Calculated properties

[GW (G0W0 from r²SCAN)] PtSnS4 in Imma, no. 74: computed band gap = 1.7 eV
[r²SCAN+SOC] La2Ag2SiAl in P3m1: computed band gap = 0.0 eV
[HISS] CaSr2BaTe4 in P2/m, no. 10, +1% equibiaxial strain in (100), other strain components zero: computed band gap = 2.7 eV
[HSE06] Ta3NbHf2C6 in P3m1, on the lattice of Ta3NbTi2C6: computed band gap = 0.0 eV
[HSE12s] Al2PAs in P-4m2, no. 115, pressure: 1 GPa: computed band gap = 1.9 eV
[HSE06] ZnBeSTe in R3m, no. 160, uniaxial [0001] strain of +1.6%, laterally clamped: computed band gap = 1.7 eV
[DD-PBE0] CaS in P63/mmc, no. 194, -0.5% uniaxial strain parallel to [11-20]: computed band gap = 4.0 eV [experimental value: unstrained CaS (Fm-3m): band gap = 4.4 eV (indirect)]
[HSE06] CsRb3Au2HCl in Pm: computed band gap = 3.0 eV
[HSE06] AlB2N3 in P3m1, no. 156, pressure: 1.5 GPa: computed band gap = 4.5 eV
[HSE06] CaBa2B2SeS5 in Cm, no. 8: computed band gap = 3.0 eV
[HSE06] Mo2VNb in P4/mmm, no. 123: computed band gap = 0.0 eV
[r²SCANh] Si3GeSn2 in I-4m2, no. 119: computed band gap = 1.0 eV
[HISS] Pt2NbMg in P4/mmm, no. 123: computed band gap = 0.0 eV
[optB88-vdW] Mo3V5 in Pmm2, no. 25, lattice fixed to that of Ti5Mo3: computed band gap = 0.0 eV
[HSE06] Mg2B in P-3m1, no. 164: computed band gap = 0.0 eV
[HSE06] chalcopyrite SnCdAs2 in I-42d, no. 122: computed band gap = 0.2 eV [experimental value: band gap = 0.26 eV (chalcopyrite, 0 K)]
[B3LYP] Al6As5Sb in C222, no. 21, pressure: 2 GPa: computed band gap = 2.4 eV
[r²SCAN+rVV10] Pb2MgS3 in Immm, no. 71: computed band gap = 0.9 eV
[LAK] AlIrCoTi in Pmmm, no. 47, lattice fixed to that of TiCoNiAl: computed band gap = 0.0 eV
[HSE12] Ir10ReMn in C2/m, no. 12: computed band gap = 0.0 eV
[PBEsol] GeSi3 in Pmmn, no. 59: computed band gap = 0.4 eV
[HSE12s] ZrCuAg2 in I-4m2, on the lattice of ZrAuAg2: computed band gap = 0.0 eV
[QSGW] B8 MgTe: computed band gap = 2.0 eV [experimental value: MgTe (F-43m): band gap = 3.6 eV]
[HSE06] wurtzite ZnO in P63mc, no. 186, +0.5% uniaxial strain parallel to [1-100]: computed band gap = 2.4 eV [experimental value: unstrained ZnO (P63mc): band gap = 3.37 eV (300 K)]